Relaxed structures from a DFT study of Ce on Ge's site in Ge (Fd-3m)

They can include metastable forms and reference structures, such as a clean host or a free molecule. Learned potentials proposed many of the starting structures, and made any amorphous part.

A periodic cell (CeGe127, atomic moments summing to 1.6 μB), relaxed in r2SCAN with forces of up to 0.18 eV/Å left:
128
Lattice="11.353 -11.353 0 11.353 0 11.353 0 -11.353 11.353" pbc="T T T"
Ce 11.765 -10.345 1.848
Ge 2.362 -0.948 2.049
Ge 7.833 -6.421 2.133
Ge 5.036 -3.621 2.17
Ge 9.814 -8.399 2.886
Ge 12.112 -13.51 3.517
Ge 6.363 -7.81 3.572
Ge 3.541 -4.983 3.567
Ge 9.088 -10.671 3.652
Ge 10.682 -12.07 4.95
Ge 13.484 -9.271 4.949
Ge 4.955 -6.393 4.991
Ge 2.134 -3.564 4.994
Ge 7.81 -3.543 4.991
Ge 4.98 -0.721 4.996
Ge 7.697 -9.23 5.081
Ge 10.644 -6.284 5.081
Ge 12.059 -16.335 6.398
Ge 9.225 -13.488 6.364
Ge 14.9 -13.487 6.402
Ge 12.056 -10.644 6.406
Ge 3.545 -7.82 6.412
Ge 9.216 -7.802 6.416
Ge 6.384 -4.97 6.403
Ge 6.31 -10.661 6.486
Ge 10.646 -14.898 7.795
Ge 7.816 -12.071 7.802
Ge 13.484 -12.068 7.814
Ge 10.639 -9.223 7.822
Ge 16.311 -9.232 7.796
Ge 2.127 -6.401 7.815
Ge 7.799 -6.385 7.831
Ge 13.484 -6.404 7.803
Ge 4.968 -3.552 7.82
Ge 7.816 -0.715 7.815
Ge 4.904 -9.237 7.891
Ge 10.651 -3.49 7.891
Ge 12.115 -19.205 9.247
Ge 9.226 -16.318 9.217
Ge 14.9 -16.33 9.232
Ge 6.407 -13.495 9.215
Ge 12.057 -13.485 9.232
Ge 17.745 -13.486 9.234
Ge 9.219 -10.649 9.236
Ge 14.898 -10.643 9.235
Ge 6.372 -7.804 9.248
Ge 12.062 -7.807 9.239
Ge 9.219 -4.96 9.248
Ge 3.471 -10.629 9.313
Ge 10.692 -17.727 10.592
Ge 7.809 -14.911 10.647
Ge 13.48 -14.906 10.642
Ge 4.992 -12.064 10.618
Ge 10.641 -12.067 10.648
Ge 16.319 -12.068 10.643
Ge 19.141 -9.28 10.59
Ge 16.324 -6.395 10.649
Ge 13.479 -3.58 10.618
Ge 7.798 -9.23 10.65
Ge 13.479 -9.229 10.651
Ge 4.957 -6.389 10.666
Ge 10.643 -6.384 10.652
Ge 7.805 -3.542 10.666
Ge 1.933 -9.387 10.787
Ge 10.8 -0.517 10.791
Ge 9.233 -19.174 11.932
Ge 14.853 -19.213 11.995
Ge 3.711 -13.652 11.981
Ge 20.628 -13.44 11.996
Ge 6.409 -16.35 12.063
Ge 12.056 -16.316 12.073
Ge 17.735 -16.318 12.073
Ge 9.222 -13.488 12.07
Ge 14.896 -13.484 12.066
Ge 6.385 -10.655 12.075
Ge 12.061 -10.651 12.073
Ge 17.729 -10.643 12.073
Ge 9.226 -7.813 12.067
Ge 14.902 -7.811 12.071
Ge 12.069 -4.972 12.076
Ge 13.508 -17.738 13.45
Ge 19.154 -12.092 13.45
Ge 10.642 -14.896 13.491
Ge 16.315 -14.897 13.489
Ge 7.809 -12.068 13.489
Ge 13.483 -12.068 13.489
Ge 4.952 -9.215 13.46
Ge 10.643 -9.23 13.488
Ge 16.311 -9.229 13.492
Ge 7.804 -6.391 13.478
Ge 13.481 -6.397 13.487
Ge 10.63 -3.539 13.46
Ge 14.925 -22.055 14.871
Ge 17.735 -19.169 14.894
Ge 9.224 -16.305 14.923
Ge 14.894 -16.317 14.917
Ge 20.583 -16.323 14.894
Ge 6.398 -13.484 14.922
Ge 12.062 -13.481 14.917
Ge 17.732 -13.477 14.919
Ge 9.226 -10.65 14.914
Ge 14.896 -10.647 14.918
Ge 12.063 -7.813 14.913
Ge 12.088 -19.029 15.004
Ge 16.325 -17.743 16.308
Ge 13.477 -14.897 16.339
Ge 19.156 -14.913 16.307
Ge 10.646 -12.064 16.336
Ge 16.31 -12.063 16.341
Ge 7.802 -9.227 16.319
Ge 13.477 -9.232 16.336
Ge 10.639 -6.391 16.319
Ge 14.9 -19.166 17.718
Ge 20.58 -19.168 17.744
Ge 17.739 -16.327 17.744
Ge 17.748 -22 17.754
Ge 12.075 -16.25 17.84
Ge 9.234 -13.485 17.764
Ge 14.895 -13.482 17.761
Ge 12.061 -10.648 17.766
Ge 19.159 -17.748 19.155
Ge 16.322 -14.909 19.159
Ge 13.48 -12.067 19.19
Ge 10.639 -9.224 19.177
Ge 20.62 -22.055 20.598
Ge 17.73 -19.166 20.572
Ge 14.908 -16.347 20.568
Ge 12.042 -13.41 20.669

A periodic cell (CeGe127, charge -1, atomic moments summing to 0.9 μB), relaxed in r2SCAN:
128
Lattice="11.353 -11.353 0 11.353 0 11.353 0 -11.353 11.353" pbc="T T T"
Ce 11.549 -10.178 1.665
Ge 2.214 -0.768 1.982
Ge 7.815 -6.4 2.088
Ge 5.006 -3.587 2.143
Ge 9.702 -8.284 3.081
Ge 12.133 -13.472 3.506
Ge 9.134 -10.688 3.648
Ge 6.377 -7.796 3.56
Ge 3.548 -4.975 3.561
Ge 10.684 -12.089 4.957
Ge 13.516 -9.268 4.959
Ge 4.957 -6.392 4.979
Ge 2.131 -3.552 4.971
Ge 7.813 -3.545 4.974
Ge 4.981 -0.714 4.974
Ge 7.716 -9.236 5.062
Ge 10.663 -6.313 5.052
Ge 12.067 -16.325 6.386
Ge 9.231 -13.486 6.378
Ge 14.906 -13.485 6.392
Ge 12.063 -10.643 6.399
Ge 3.546 -7.813 6.405
Ge 9.214 -7.795 6.419
Ge 6.384 -4.966 6.397
Ge 6.318 -10.659 6.472
Ge 10.646 -14.904 7.798
Ge 7.81 -12.071 7.803
Ge 13.485 -12.066 7.808
Ge 10.641 -9.222 7.817
Ge 16.323 -9.228 7.799
Ge 2.121 -6.395 7.804
Ge 7.796 -6.378 7.831
Ge 13.49 -6.392 7.804
Ge 4.966 -3.549 7.816
Ge 7.812 -0.707 7.798
Ge 4.909 -9.238 7.874
Ge 10.653 -3.497 7.866
Ge 12.11 -19.191 9.237
Ge 9.229 -16.322 9.219
Ge 14.899 -16.331 9.229
Ge 6.396 -13.485 9.222
Ge 12.065 -13.49 9.229
Ge 17.748 -13.481 9.227
Ge 9.222 -10.649 9.233
Ge 14.907 -10.646 9.231
Ge 6.371 -7.804 9.245
Ge 12.067 -7.804 9.234
Ge 9.221 -4.954 9.244
Ge 3.482 -10.633 9.295
Ge 10.671 -17.744 10.6
Ge 7.806 -14.906 10.635
Ge 13.479 -14.913 10.647
Ge 4.97 -12.069 10.632
Ge 10.645 -12.07 10.643
Ge 16.33 -12.063 10.647
Ge 19.161 -9.258 10.594
Ge 7.799 -9.229 10.647
Ge 13.488 -9.226 10.645
Ge 10.647 -6.38 10.647
Ge 16.324 -6.387 10.634
Ge 13.488 -3.552 10.632
Ge 1.947 -9.385 10.748
Ge 4.952 -6.393 10.664
Ge 7.81 -3.534 10.661
Ge 10.799 -0.535 10.725
Ge 9.26 -19.202 11.988
Ge 14.851 -19.218 11.994
Ge 3.63 -13.565 12.05
Ge 20.636 -13.432 11.99
Ge 6.391 -16.327 12.052
Ge 12.052 -16.329 12.071
Ge 17.735 -16.316 12.065
Ge 9.224 -13.491 12.066
Ge 14.902 -13.485 12.063
Ge 6.378 -10.649 12.071
Ge 12.065 -10.648 12.068
Ge 17.744 -10.633 12.069
Ge 9.226 -7.808 12.064
Ge 14.907 -7.804 12.066
Ge 12.067 -4.959 12.069
Ge 13.507 -17.75 13.454
Ge 10.639 -14.904 13.489
Ge 16.318 -14.898 13.489
Ge 7.806 -12.067 13.478
Ge 13.485 -12.069 13.484
Ge 19.168 -12.085 13.451
Ge 4.942 -9.222 13.467
Ge 10.645 -9.227 13.482
Ge 16.318 -9.221 13.489
Ge 7.805 -6.383 13.476
Ge 13.484 -6.386 13.478
Ge 10.645 -3.517 13.464
Ge 14.909 -22.064 14.87
Ge 17.733 -19.166 14.886
Ge 9.218 -16.322 14.912
Ge 14.895 -16.321 14.908
Ge 20.589 -16.309 14.884
Ge 6.397 -13.487 14.914
Ge 12.061 -13.484 14.91
Ge 17.741 -13.474 14.908
Ge 9.225 -10.65 14.906
Ge 14.898 -10.644 14.91
Ge 12.068 -7.807 14.905
Ge 12.115 -19.092 14.986
Ge 16.324 -17.743 16.309
Ge 13.481 -14.899 16.328
Ge 19.163 -14.904 16.308
Ge 10.647 -12.062 16.328
Ge 16.316 -12.062 16.327
Ge 7.803 -9.223 16.31
Ge 13.479 -9.228 16.328
Ge 10.642 -6.381 16.309
Ge 17.746 -22 17.741
Ge 14.907 -19.166 17.732
Ge 20.582 -19.162 17.732
Ge 17.742 -16.322 17.736
Ge 14.898 -13.479 17.747
Ge 12.076 -16.26 17.82
Ge 9.229 -13.486 17.752
Ge 12.059 -10.642 17.758
Ge 19.162 -17.742 19.147
Ge 16.324 -14.903 19.151
Ge 13.483 -12.064 19.172
Ge 10.636 -9.216 19.167
Ge 20.604 -22.047 20.579
Ge 17.741 -19.163 20.571
Ge 14.905 -16.329 20.573
Ge 12.051 -13.426 20.64

A periodic cell (CeGe127, charge -1, atomic moments summing to 0.9 μB), relaxed in r2SCAN with forces of up to 0.18 eV/Å left:
128
Lattice="11.353 -11.353 0 11.353 0 11.353 0 -11.353 11.353" pbc="T T T"
Ce 11.564 -10.186 1.727
Ge 2.223 -0.792 1.936
Ge 7.817 -6.4 2.081
Ge 5.013 -3.595 2.143
Ge 9.711 -8.295 3.06
Ge 12.129 -13.467 3.484
Ge 6.382 -7.798 3.546
Ge 9.115 -10.699 3.633
Ge 3.548 -4.971 3.553
Ge 10.673 -12.092 4.953
Ge 13.511 -9.256 4.951
Ge 4.964 -6.39 4.976
Ge 10.663 -6.308 5.046
Ge 2.128 -3.542 4.965
Ge 7.811 -3.548 4.976
Ge 4.966 -0.711 4.968
Ge 7.717 -9.241 5.055
Ge 12.068 -16.321 6.38
Ge 9.23 -13.492 6.376
Ge 14.904 -13.485 6.387
Ge 12.057 -10.639 6.383
Ge 3.55 -7.811 6.398
Ge 9.218 -7.799 6.398
Ge 6.387 -4.969 6.393
Ge 6.311 -10.657 6.468
Ge 10.647 -14.905 7.802
Ge 7.813 -12.069 7.801
Ge 13.479 -12.066 7.803
Ge 10.64 -9.222 7.815
Ge 16.321 -9.232 7.803
Ge 2.125 -6.391 7.802
Ge 7.804 -6.386 7.825
Ge 13.488 -6.394 7.8
Ge 4.967 -3.55 7.816
Ge 7.807 -0.708 7.8
Ge 4.91 -9.233 7.879
Ge 10.652 -3.497 7.874
Ge 12.12 -19.192 9.24
Ge 9.228 -16.322 9.219
Ge 14.901 -16.329 9.223
Ge 6.398 -13.485 9.213
Ge 12.063 -13.486 9.225
Ge 17.746 -13.482 9.223
Ge 9.222 -10.648 9.227
Ge 14.901 -10.649 9.225
Ge 6.377 -7.803 9.238
Ge 12.068 -7.805 9.227
Ge 9.221 -4.958 9.238
Ge 3.471 -10.614 9.308
Ge 10.676 -17.744 10.603
Ge 7.807 -14.904 10.637
Ge 13.481 -14.91 10.646
Ge 4.976 -12.064 10.626
Ge 10.645 -12.068 10.648
Ge 16.326 -12.065 10.649
Ge 19.16 -9.258 10.603
Ge 13.486 -9.229 10.648
Ge 10.65 -6.383 10.649
Ge 16.323 -6.388 10.638
Ge 13.483 -3.555 10.627
Ge 7.802 -9.229 10.65
Ge 4.963 -6.387 10.66
Ge 7.806 -3.543 10.66
Ge 1.965 -9.348 10.792
Ge 10.765 -0.553 10.769
Ge 9.261 -19.197 11.981
Ge 14.872 -19.197 12.009
Ge 6.394 -16.328 12.047
Ge 3.654 -13.586 12.025
Ge 20.617 -13.45 12.007
Ge 12.056 -16.325 12.067
Ge 17.733 -16.314 12.067
Ge 9.224 -13.488 12.063
Ge 14.898 -13.484 12.061
Ge 6.38 -10.648 12.067
Ge 12.063 -10.645 12.068
Ge 17.742 -10.639 12.067
Ge 9.228 -7.808 12.06
Ge 14.907 -7.806 12.061
Ge 12.067 -4.959 12.066
Ge 13.525 -17.73 13.461
Ge 10.644 -14.899 13.492
Ge 16.314 -14.898 13.491
Ge 7.808 -12.066 13.484
Ge 13.485 -12.067 13.488
Ge 19.147 -12.105 13.462
Ge 4.952 -9.22 13.474
Ge 10.645 -9.225 13.49
Ge 16.317 -9.226 13.491
Ge 7.807 -6.385 13.478
Ge 13.485 -6.388 13.481
Ge 10.64 -3.529 13.472
Ge 14.894 -22.063 14.842
Ge 17.739 -19.165 14.89
Ge 9.217 -16.32 14.899
Ge 14.9 -16.311 14.91
Ge 20.586 -16.317 14.89
Ge 6.391 -13.485 14.907
Ge 12.064 -13.481 14.909
Ge 17.727 -13.483 14.909
Ge 9.226 -10.648 14.906
Ge 14.899 -10.646 14.909
Ge 12.069 -7.806 14.905
Ge 12.119 -19.063 14.971
Ge 16.326 -17.743 16.313
Ge 13.484 -14.893 16.339
Ge 19.159 -14.908 16.312
Ge 10.648 -12.062 16.332
Ge 16.311 -12.066 16.339
Ge 7.808 -9.221 16.321
Ge 13.481 -9.23 16.332
Ge 10.643 -6.386 16.319
Ge 17.742 -22 17.732
Ge 14.91 -19.167 17.729
Ge 20.589 -19.166 17.743
Ge 17.743 -16.326 17.738
Ge 12.074 -16.252 17.815
Ge 9.23 -13.485 17.75
Ge 14.893 -13.475 17.757
Ge 12.06 -10.642 17.758
Ge 19.164 -17.747 19.156
Ge 16.324 -14.906 19.156
Ge 13.479 -12.058 19.191
Ge 10.644 -9.224 19.185
Ge 20.605 -22.054 20.586
Ge 17.738 -19.164 20.571
Ge 14.902 -16.332 20.567
Ge 12.036 -13.413 20.65

A periodic cell (CeGe127, atomic moments summing to 1.6 μB), relaxed in r2SCAN:
128
Lattice="11.353 -11.353 0 11.353 0 11.353 0 -11.353 11.353" pbc="T T T"
Ce 11.717 -10.335 1.831
Ge 2.347 -0.916 2.03
Ge 7.862 -6.433 2.124
Ge 5.049 -3.62 2.164
Ge 9.82 -8.396 2.886
Ge 12.124 -13.501 3.512
Ge 6.381 -7.809 3.567
Ge 3.553 -4.98 3.563
Ge 9.101 -10.681 3.657
Ge 10.69 -12.075 4.956
Ge 13.5 -9.271 4.953
Ge 4.967 -6.394 4.985
Ge 2.143 -3.562 4.989
Ge 7.821 -3.542 4.985
Ge 4.988 -0.718 4.993
Ge 7.708 -9.233 5.079
Ge 10.662 -6.292 5.07
Ge 12.072 -16.336 6.399
Ge 9.234 -13.487 6.368
Ge 14.909 -13.487 6.399
Ge 12.067 -10.643 6.405
Ge 3.556 -7.82 6.41
Ge 9.222 -7.797 6.41
Ge 6.392 -4.967 6.398
Ge 6.318 -10.663 6.486
Ge 10.657 -14.897 7.792
Ge 7.823 -12.073 7.805
Ge 13.491 -12.069 7.812
Ge 10.644 -9.221 7.816
Ge 16.323 -9.229 7.793
Ge 2.135 -6.407 7.817
Ge 7.806 -6.383 7.828
Ge 13.499 -6.401 7.803
Ge 4.975 -3.552 7.82
Ge 7.829 -0.716 7.813
Ge 4.913 -9.237 7.891
Ge 10.662 -3.492 7.885
Ge 9.239 -16.315 9.212
Ge 14.905 -16.33 9.232
Ge 6.41 -13.494 9.218
Ge 12.066 -13.485 9.231
Ge 17.752 -13.483 9.232
Ge 9.23 -10.649 9.233
Ge 14.907 -10.64 9.228
Ge 6.38 -7.802 9.248
Ge 12.073 -7.808 9.232
Ge 9.225 -4.957 9.245
Ge 12.125 -19.21 9.254
Ge 3.479 -10.627 9.319
Ge 10.701 -17.724 10.586
Ge 7.821 -14.911 10.643
Ge 13.489 -14.904 10.645
Ge 4.998 -12.063 10.624
Ge 10.652 -12.064 10.647
Ge 16.33 -12.06 10.641
Ge 19.151 -9.277 10.582
Ge 7.81 -9.227 10.648
Ge 13.49 -9.227 10.649
Ge 10.654 -6.385 10.644
Ge 16.337 -6.392 10.644
Ge 13.492 -3.578 10.622
Ge 4.963 -6.389 10.668
Ge 7.812 -3.541 10.666
Ge 1.937 -9.394 10.803
Ge 10.815 -0.525 10.783
Ge 9.261 -19.191 11.916
Ge 14.861 -19.213 11.998
Ge 3.711 -13.64 11.991
Ge 20.638 -13.439 11.996
Ge 6.429 -16.354 12.063
Ge 12.067 -16.32 12.073
Ge 17.743 -16.319 12.075
Ge 9.234 -13.487 12.068
Ge 14.911 -13.482 12.065
Ge 6.395 -10.65 12.075
Ge 12.072 -10.647 12.074
Ge 17.744 -10.639 12.072
Ge 9.237 -7.809 12.065
Ge 14.913 -7.807 12.068
Ge 12.076 -4.971 12.073
Ge 13.523 -17.736 13.454
Ge 10.654 -14.896 13.488
Ge 16.325 -14.898 13.491
Ge 7.82 -12.065 13.484
Ge 13.492 -12.069 13.486
Ge 19.163 -12.094 13.451
Ge 4.962 -9.214 13.46
Ge 10.652 -9.228 13.488
Ge 16.322 -9.226 13.49
Ge 7.816 -6.389 13.479
Ge 13.49 -6.395 13.486
Ge 10.642 -3.537 13.46
Ge 14.93 -22.052 14.865
Ge 17.746 -19.168 14.893
Ge 9.239 -16.308 14.919
Ge 14.905 -16.316 14.919
Ge 20.595 -16.321 14.894
Ge 6.408 -13.479 14.918
Ge 12.07 -13.481 14.915
Ge 17.741 -13.477 14.918
Ge 9.236 -10.649 14.914
Ge 14.904 -10.645 14.912
Ge 12.073 -7.812 14.914
Ge 12.112 -19.042 14.999
Ge 16.336 -17.743 16.308
Ge 13.484 -14.897 16.336
Ge 19.168 -14.911 16.307
Ge 10.658 -12.061 16.334
Ge 16.318 -12.06 16.336
Ge 7.813 -9.225 16.319
Ge 13.488 -9.233 16.335
Ge 10.65 -6.388 16.32
Ge 14.91 -19.166 17.719
Ge 20.592 -19.167 17.744
Ge 17.75 -16.325 17.741
Ge 17.761 -22 17.753
Ge 12.086 -16.254 17.835
Ge 9.245 -13.486 17.76
Ge 14.901 -13.478 17.755
Ge 12.07 -10.645 17.768
Ge 19.171 -17.744 19.151
Ge 16.331 -14.904 19.152
Ge 13.492 -12.062 19.189
Ge 10.648 -9.222 19.18
Ge 20.631 -22.056 20.598
Ge 17.742 -19.164 20.566
Ge 14.921 -16.341 20.566
Ge 12.057 -13.415 20.663

A periodic cell (CeGe127, atomic moments summing to 1.6 μB), relaxed in r2SCAN:
128
Lattice="11.353 -11.353 0 11.353 0 11.353 0 -11.353 11.353" pbc="T T T"
Ce 11.716 -10.29 1.785
Ge 2.325 -0.907 2.03
Ge 7.852 -6.436 2.133
Ge 5.038 -3.62 2.167
Ge 9.805 -8.388 2.893
Ge 12.114 -13.496 3.513
Ge 6.371 -7.813 3.572
Ge 3.546 -4.981 3.569
Ge 9.104 -10.68 3.651
Ge 10.685 -12.074 4.958
Ge 13.492 -9.271 4.959
Ge 4.96 -6.394 4.99
Ge 2.133 -3.558 4.988
Ge 7.813 -3.544 4.989
Ge 4.977 -0.717 4.99
Ge 7.706 -9.238 5.078
Ge 10.654 -6.29 5.08
Ge 12.063 -16.331 6.397
Ge 9.228 -13.485 6.373
Ge 14.903 -13.486 6.402
Ge 12.061 -10.645 6.411
Ge 3.55 -7.821 6.411
Ge 9.216 -7.8 6.413
Ge 6.389 -4.971 6.403
Ge 6.315 -10.665 6.484
Ge 10.65 -14.896 7.796
Ge 7.816 -12.073 7.81
Ge 13.486 -12.069 7.818
Ge 10.639 -9.222 7.821
Ge 16.313 -9.233 7.798
Ge 2.13 -6.399 7.811
Ge 7.802 -6.387 7.833
Ge 13.491 -6.4 7.81
Ge 4.97 -3.554 7.821
Ge 7.817 -0.715 7.812
Ge 4.911 -9.239 7.888
Ge 10.653 -3.492 7.889
Ge 12.118 -19.204 9.241
Ge 9.229 -16.316 9.215
Ge 14.9 -16.33 9.235
Ge 6.404 -13.496 9.225
Ge 12.06 -13.485 9.237
Ge 17.747 -13.485 9.235
Ge 9.224 -10.65 9.239
Ge 14.902 -10.643 9.237
Ge 12.066 -7.807 9.24
Ge 3.479 -10.634 9.308
Ge 6.374 -7.806 9.251
Ge 9.221 -4.959 9.251
Ge 10.696 -17.723 10.585
Ge 13.484 -14.905 10.648
Ge 4.99 -12.065 10.628
Ge 16.323 -12.067 10.648
Ge 19.141 -9.279 10.584
Ge 13.483 -3.575 10.628
Ge 7.813 -14.914 10.651
Ge 10.645 -12.066 10.655
Ge 7.803 -9.229 10.653
Ge 13.483 -9.228 10.654
Ge 4.957 -6.391 10.668
Ge 10.645 -6.387 10.653
Ge 16.33 -6.395 10.652
Ge 7.806 -3.542 10.669
Ge 1.944 -9.385 10.772
Ge 10.8 -0.526 10.779
Ge 9.252 -19.188 11.919
Ge 14.854 -19.216 11.998
Ge 3.697 -13.635 12
Ge 20.631 -13.44 11.998
Ge 6.421 -16.358 12.071
Ge 12.06 -16.32 12.073
Ge 17.736 -16.321 12.076
Ge 9.226 -13.489 12.074
Ge 14.9 -13.483 12.072
Ge 6.387 -10.652 12.078
Ge 12.064 -10.647 12.08
Ge 17.737 -10.642 12.073
Ge 9.227 -7.811 12.073
Ge 14.905 -7.809 12.075
Ge 12.069 -4.971 12.078
Ge 13.511 -17.741 13.453
Ge 10.647 -14.9 13.493
Ge 16.318 -14.9 13.491
Ge 7.812 -12.067 13.49
Ge 13.484 -12.067 13.493
Ge 19.157 -12.094 13.452
Ge 4.952 -9.217 13.463
Ge 10.644 -9.228 13.493
Ge 16.316 -9.23 13.492
Ge 7.805 -6.391 13.484
Ge 13.484 -6.395 13.49
Ge 10.634 -3.536 13.463
Ge 14.915 -22.053 14.868
Ge 17.736 -19.171 14.898
Ge 9.23 -16.311 14.925
Ge 14.898 -16.32 14.918
Ge 20.587 -16.322 14.896
Ge 6.399 -13.483 14.923
Ge 12.064 -13.483 14.919
Ge 17.736 -13.48 14.919
Ge 9.228 -10.651 14.917
Ge 14.899 -10.647 14.919
Ge 12.067 -7.812 14.917
Ge 12.099 -19.044 15.006
Ge 16.328 -17.745 16.312
Ge 13.482 -14.899 16.338
Ge 19.161 -14.911 16.311
Ge 10.65 -12.064 16.336
Ge 16.314 -12.065 16.338
Ge 7.804 -9.228 16.321
Ge 13.48 -9.233 16.337
Ge 10.643 -6.39 16.321
Ge 14.902 -19.166 17.726
Ge 20.583 -19.169 17.744
Ge 17.743 -16.327 17.745
Ge 17.748 -22.001 17.753
Ge 12.081 -16.251 17.84
Ge 9.237 -13.486 17.763
Ge 14.898 -13.482 17.761
Ge 12.063 -10.648 17.767
Ge 19.164 -17.749 19.155
Ge 16.326 -14.908 19.159
Ge 13.482 -12.069 19.188
Ge 10.64 -9.225 19.176
Ge 20.62 -22.056 20.595
Ge 17.732 -19.165 20.57
Ge 14.913 -16.341 20.576
Ge 12.047 -13.416 20.667

A periodic cell (CeGe127, charge -1, atomic moments summing to 0.9 μB), relaxed in r2SCAN:
128
Lattice="11.353 -11.353 0 11.353 0 11.353 0 -11.353 11.353" pbc="T T T"
Ge 1.959 -0.528 1.99
Ge 7.698 -6.281 2.101
Ge 4.889 -3.464 2.108
Ge 9.685 -8.268 3.071
Ge 12.125 -13.448 3.502
Ge 9.248 -10.699 3.544
Ge 6.373 -7.797 3.548
Ge 3.545 -4.952 3.538
Ge 2.12 -3.545 4.948
Ge 10.682 -12.101 4.956
Ge 7.787 -9.252 4.974
Ge 13.527 -9.257 4.965
Ge 4.954 -6.376 4.952
Ge 10.666 -6.327 5.019
Ge 7.8 -3.532 4.955
Ge 4.965 -0.698 4.953
Ge 12.063 -16.315 6.377
Ge 9.221 -13.477 6.383
Ge 14.896 -13.478 6.371
Ge 6.374 -10.648 6.394
Ge 12.056 -10.635 6.383
Ge 3.54 -7.792 6.38
Ge 9.215 -7.798 6.393
Ge 6.381 -4.96 6.377
Ge 10.642 -14.899 7.793
Ge 7.798 -12.062 7.798
Ge 13.479 -12.06 7.793
Ge 4.978 -9.207 7.776
Ge 10.639 -9.212 7.802
Ge 16.312 -9.218 7.794
Ge 2.115 -6.385 7.801
Ge 7.799 -6.375 7.801
Ge 13.483 -6.368 7.806
Ge 4.958 -3.539 7.791
Ge 10.639 -3.509 7.815
Ge 7.8 -0.691 7.798
Ge 12.128 -19.216 9.238
Ge 9.226 -16.324 9.211
Ge 14.897 -16.318 9.215
Ge 6.388 -13.486 9.22
Ge 12.058 -13.476 9.222
Ge 17.737 -13.479 9.214
Ge 3.61 -10.66 9.158
Ge 9.217 -10.635 9.217
Ge 14.894 -10.638 9.223
Ge 6.378 -7.793 9.22
Ge 12.058 -7.79 9.222
Ge 9.219 -4.952 9.216
Ge 10.671 -17.753 10.6
Ge 7.804 -14.903 10.628
Ge 13.473 -14.906 10.635
Ge 4.964 -12.071 10.633
Ge 10.633 -12.056 10.633
Ge 16.321 -12.057 10.634
Ge 2.152 -9.42 10.616
Ge 7.795 -9.218 10.633
Ge 13.475 -9.214 10.633
Ge 19.148 -9.244 10.592
Ge 4.953 -6.385 10.638
Ge 10.638 -6.369 10.635
Ge 16.31 -6.371 10.627
Ge 7.801 -3.541 10.635
Ge 13.48 -3.52 10.639
Ge 10.803 -0.634 10.706
Ge 14.879 -19.21 11.988
Ge 9.111 -19.061 12.003
Ge 17.734 -16.318 12.047
Ge 6.293 -16.227 12.041
Ge 20.613 -13.457 11.984
Ge 12.046 -16.324 12.064
Ge 9.212 -13.475 12.057
Ge 14.893 -13.477 12.057
Ge 3.451 -13.377 12.085
Ge 6.372 -10.636 12.057
Ge 12.053 -10.634 12.058
Ge 17.735 -10.63 12.063
Ge 9.216 -7.795 12.054
Ge 14.892 -7.789 12.055
Ge 12.054 -4.943 12.06
Ce 11.383 -21.091 12.474
Ge 13.489 -17.766 13.438
Ge 19.171 -12.082 13.435
Ge 10.629 -14.892 13.474
Ge 16.314 -14.903 13.468
Ge 7.792 -12.055 13.471
Ge 13.473 -12.055 13.473
Ge 4.937 -9.228 13.471
Ge 10.633 -9.214 13.474
Ge 16.305 -9.208 13.472
Ge 7.798 -6.377 13.472
Ge 13.472 -6.37 13.47
Ge 10.644 -3.506 13.467
Ge 14.875 -22.052 14.861
Ge 17.729 -19.163 14.88
Ge 9.214 -16.311 14.904
Ge 14.893 -16.333 14.887
Ge 20.583 -16.303 14.877
Ge 6.374 -13.475 14.897
Ge 12.055 -13.476 14.898
Ge 17.737 -13.475 14.889
Ge 9.217 -10.641 14.896
Ge 14.894 -10.635 14.898
Ge 12.058 -7.795 14.896
Ge 12.105 -19.142 14.962
Ge 16.32 -17.743 16.304
Ge 13.48 -14.903 16.299
Ge 19.159 -14.897 16.303
Ge 10.638 -12.054 16.316
Ge 16.319 -12.057 16.305
Ge 7.797 -9.217 16.306
Ge 13.472 -9.218 16.315
Ge 10.635 -6.373 16.306
Ge 17.731 -21.99 17.732
Ge 20.58 -19.159 17.728
Ge 14.896 -19.146 17.74
Ge 17.735 -16.314 17.728
Ge 9.211 -13.469 17.74
Ge 14.9 -13.486 17.716
Ge 12.057 -10.639 17.746
Ge 12.073 -16.268 17.783
Ge 19.156 -17.74 19.137
Ge 16.318 -14.896 19.142
Ge 13.488 -12.072 19.139
Ge 10.634 -9.22 19.165
Ge 20.614 -22.047 20.595
Ge 17.728 -19.149 20.564
Ge 14.897 -16.301 20.578
Ge 12.055 -13.463 20.583
